Compound & Symmetry & Functional & Electronic band gap at the r2SCAN+SOC level [eV] & observed \\
\hline
triclinic C13H7ClN2O2 & P-1 & r²SCAN with spin–orbit coupling & 2.68 & - \\
triclinic Sr22Nb10O47 & P1 & r²SCAN with spin–orbit coupling & 3.12 & - \\
SrLa2P2N6 & P-1 & r²SCAN with spin–orbit coupling & 2.16 & - \\
triclinic Y12Si5S28 & P1 & r²SCAN with spin–orbit coupling & 2.11 & Y6Si2.5S14 (alloy, hexagonal, P63): band gap = 2.4 eV \\
triclinic Lu4Zr3O12 & P1 & r²SCAN with spin–orbit coupling & 4.53 & - \\
Ba4In2O7 & Cmcm & r²SCAN with spin–orbit coupling & 2.08 & - \\
orthorhombic K2InI3 & Immm & r²SCAN with spin–orbit coupling & 2.81 & - \\
orthorhombic NaAuBr4·2H2O & Pnma & r²SCAN with spin–orbit coupling & 1.10 & - \\
trigonal KBiMgBr6 & P312 & r²SCAN with spin–orbit coupling & 2.68 & - \\
triclinic C12H13Br2N3Pd & P-1 & r²SCAN with spin–orbit coupling & 2.62 & - \\
monoclinic Ba2Pb3O8 & C2/m & r²SCAN with spin–orbit coupling & 1.58 & - \\
orthorhombic KAl(BH4)4 & Fddd & r²SCAN with spin–orbit coupling & 7.10 & - \\
MgZr4(PO4)6 & Pc & r²SCAN with spin–orbit coupling & 5.15 & - \\
monoclinic C10H14O3S2 & P21 & r²SCAN with spin–orbit coupling & 2.76 & - \\
monoclinic NaLaMgTeO6 & P21/m & r²SCAN with spin–orbit coupling & 3.66 & - \\
monoclinic Cs2Cu2ThSe4 & C2/m & r²SCAN with spin–orbit coupling & 1.04 & - \\
rhombohedral Bi6O8S & R-3 & r²SCAN with spin–orbit coupling & 2.15 & - \\
orthorhombic LiTaO3 & Pnma & r²SCAN with spin–orbit coupling & 3.18 & LiTaO3 (R3c): band gap = 4.5 eV (UV absorption edge) \\
monoclinic C12H21NO2 & Cc & r²SCAN with spin–orbit coupling & 6.05 & - \\
K2UGeO6 & P42/m & r²SCAN with spin–orbit coupling & 2.28 & - \\
monoclinic Cs2Cd2Te2Se & C2/m & r²SCAN with spin–orbit coupling & 1.71 & - \\
orthorhombic Cs2MoC2O4S5 & Pna21 & r²SCAN with spin–orbit coupling & 1.57 & - \\
Cs2Rb2HgSb2 & R-3m & r²SCAN with spin–orbit coupling & 1.09 & - \\
monoclinic C12H10CoKN10 & C2/c & r²SCAN with spin–orbit coupling & 4.47 & - \\
orthorhombic KCuPdO2 & Imma & r²SCAN with spin–orbit coupling & 1.46 & - \\
orthorhombic LaWO4Cl & Pnma & r²SCAN with spin–orbit coupling & 3.81 & - \\
trigonal CaNbSbO6 & P-31c & r²SCAN with spin–orbit coupling & 3.36 & - \\
Ag4TeO5 & I4/m & r²SCAN with spin–orbit coupling & 0.11 & - \\
C16H12FNO3 & P-1 & r²SCAN with spin–orbit coupling & 2.65 & - \\
cubic Cs2KScF6 & Fm-3m & r²SCAN with spin–orbit coupling & 7.88 & - \\
O3-NaCoO2 & - & r²SCAN with spin–orbit coupling & 1.77 & - \\
orthorhombic Li2SbAsS4 & Imma & r²SCAN with spin–orbit coupling & 1.27 & - \\